When CsAuTe (space group Pmma) is calculated with GGA-PBEsol, the density is 6.578 g/cm³, the mean distance to the nearest neighbour is 2.980 Å, the lattice constant a is 5.896 Å, the lattice constant b is 5.398 Å, the lattice constant c is 7.257 Å and the mean distance from Cs to its 12 nearest neighbours is 3.958 Å. As measured, it has a = 6.211, b = 5.327, c = 7.172 Å (diffraction, on the paper's own axes). We ran r²SCAN on LiS$_2$Sb (space group P4/mmm, tetragonal) and found that its density is 4.040 g/cm³, its mean distance to the nearest neighbour is 2.628 Å, its lattice constant a is 3.883 Å, its lattice constant c is 5.256 Å and its mean distance from Sb to its 6 nearest neighbours is 2.706 Å.